compound  space group  system  theory  calculated VBM–CBM gap [eV]  experimental value
O3Se3W2  Cmm2  -  HSEsol  0.00  -
ordered Cd0.5Zn0.5Se  R3m  +1% (0001) biaxial strain  HSE06@PBE  1.59  unstrained Cd0.5Zn0.5Se (alloy, F-43m): band gap = 2.1 eV (experimental value quoted from Adachi's 2009 compilation)
Ba2O6SnZr  P4/mmm  -  HSE06@PBE  4.02  BaZr0.5Sn0.5O3 (alloy, Pm-3m): band gap = 4.2 eV (UV-vis diffuse reflectance at room temperature)
ordered Ba0.75Sr0.25O  Pm-3m  applied [110]–[001] shear of +2.25%  PBE0@PBE  4.40  -